Computed values

DFT-HSE06 gives Sr2LiAgIn4Sn2 (Amm2) (1 + 1 superlattice) a calculated band gap of 0.00 eV.
DFT-PBEsol predicts that the Pt-Ag-Au compound Pt6AgAu (P4/mmm) (3:3 superlattice) has a density of states within about 0.4 eV of the Fermi level of 1.009 states/eV per atom.
rVV10 predicts that a two-dimensional crystal of Se1 Te2 (2L, parallel orientation, Te eclipsing Te) (remark: doubtful: a label or description may not fit the structure that was computed) has an electron affinity of 5.57 eV.
DFT (LDA) predicts that TaNi4Zn (F-43m) has a highest zone-centre vibration of the computed cell of 449.9 cm⁻¹, a Poisson's ratio (Hill average) of 0.316, a longitudinal speed of sound in a polycrystal of 5.726 km/s, a transverse speed of sound in a polycrystal of 2.970 km/s and an elastic Debye temperature of 437.9 K.
DFT-r2SCAN predicts that the hafnium nickel silicide HfNi2Si2 (I4/mmm) has a lattice constant a of 3.722 Å, a lattice constant c of 9.606 Å, a density of 8.784 g/cm³, a mean distance to the nearest neighbour of 2.370 Å and a mean distance from Hf to its 16 nearest neighbours of 2.955 Å.
DFT (LDA) gives RuCoCuGa (P4mm) a net moment of 0.40 μB/atom.
OFR2 gives HfPdNiZn (F-43m) a volume of 14.6 Å³/atom.
SevenNet-0 (machine-learned potential) predicts that a sheet of SnGeTe2 (remark: doubtful: it includes the strain energy of another functional's geometry) has an energy of formation of -0.15 eV/atom.
DFT-r2SCAN predicts that N1 O1 Ti4 Zn2 (Amm2) (1:1 superlattice) has a density of states within about 0.4 eV of the Fermi level of 0.569 states/eV per atom.
As measured, AgInTe2 (I-42d) has a formation enthalpy of -123 kJ/mol. PET-OMat-S (machine-learned potential) predicts that silver indium telluride (AgInTe2) (Pmn21) has an energy of formation of -0.26 eV/atom.
DFT-r2SCAN gives the strontium cadmium indium silicide Sr4CdInSi2 (Pmm2) (2:2 superlattice) a mean distance from Cd to its 2 nearest neighbours of 2.712 Å.
DFT-PBEsol predicts that lead diselenide (PbSe2) (Pnnm) has a volume of 30.8 Å³/atom.
Experimentally, VPt (P4/mmm) has a volume of 14.08 Å³/atom (diffraction). DFT-r2SCAN predicts that L10 VPt has a volume of 14.0 Å³/atom.
DFT-r2SCAN predicts that the hafnium zirconium nitride Hf3Zr3N2 (R32) (1:1 superlattice) has a volume of 17.7 Å³/atom.
PET-MAD-S 1.6 (machine-learned potential) gives the scandium zinc selenide Sc2ZnSe (Cmcm) a volume of 20.0 Å³/atom.
MVS predicts that A15 Nb3Si has a density of states within about 0.4 eV of the Fermi level of 1.066 states/eV per atom.
GFN1-xTB (tight binding) predicts that As1 B2 P1 (P-4m2) (4:4 superlattice) has a hole mass (harmonic mean over directions) of 0.220 m_e.
DFT-r2SCAN predicts that the cobalt copper nickel silicide CoCuNiSi3 (R3m) has a volume of 12.9 Å³/atom.
DFT-HSE06 predicts that the barium gallium antimonide BaGaSb (P3m1) has a density of 5.628 g/cm³, a mean distance to the nearest neighbour of 2.993 Å, a lattice constant a of 4.583 Å, a lattice constant c of 5.334 Å and a mean distance from Sb to its 3 nearest neighbours of 2.846 Å.
PET-OMat-S (machine-learned potential) predicts that the strontium copper phosphide SrCuP (P-6m2) has a volume of 21.0 Å³/atom.
DFT-HSE06 predicts that a sheet of SnAt2 (two layers, turned 180°, At over Sn) has a calculated smallest direct gap of 2.040 eV.
MACE-MPA-0 (machine-learned potential) predicts that the Nb-Co-In-Ga compound Nb4Co4InGa (Pmc21) (2:2 superlattice) has a shear modulus (Hill average) of 62.34 GPa, a Young's modulus (Hill average) of 168.5 GPa, a Poisson's ratio (Hill average) of 0.351, a longitudinal speed of sound in a polycrystal of 5.561 km/s, a transverse speed of sound in a polycrystal of 2.664 km/s and an elastic Debye temperature of 361.9 K.
MACE-MPA-0 (machine-learned potential) gives the Cr-Mn-Al compound Cr2Mn3Al (P4/mmm) an energy of formation of -0.15 eV/atom.
r²SCAN+rVV10 predicts that 1T-LiTiS2 (P-3m1) has a density of states within about 0.4 eV of the Fermi level of 0.489 states/eV per atom.
DFT (LDA) predicts that the Sc-Ag-Mg-Cu compound Sc4Ag2MgCu (Amm2) (1:1 superlattice) has a calculated band gap of 0.00 eV.
SevenNet-0 (machine-learned potential) gives A15 Mo3Ge (Pm-3n) a volume of 15.3 Å³/atom.
PET-OMat-S (machine-learned potential) predicts that Mg1 Pb1 Se1 Te1 (P63mc) has an energy of formation of -0.69 eV/atom.
WC gives the Ta-Mn-Ni compound TaMnNi2 (I4/mmm) a density of states within about 0.4 eV of the Fermi level of 0.784 states/eV per atom, a spin polarisation near the Fermi level of -27.62 % and a largest spin moment on one atom of 2.242 μB.
DFT-r2SCAN gives the Pd-Au-In compound PdAuIn3 (P2/c) (2:2 superlattice) a volume of 21.2 Å³/atom.
PBEsol+DMFT gives the lanthanum praseodymium copper oxide LaPrCu2O6 (R-3) (2:2 superlattice) a largest lasting moment of a d shell in the paramagnet of 0.120 μB, a largest instantaneous moment of a d shell of 0.941 μB and a mass enhancement of the quasiparticles of 1.326.
AM05 gives A15 vanadium-gallium (Pm-3n) a density of states within about 0.4 eV of the Fermi level of 1.476 states/eV per atom.
PET-OMat-S (machine-learned potential) predicts that the Ba-Pt-Au-Zn compound Ba4Pt2AuZn (P-6m2) has an energy of formation of -0.59 eV/atom.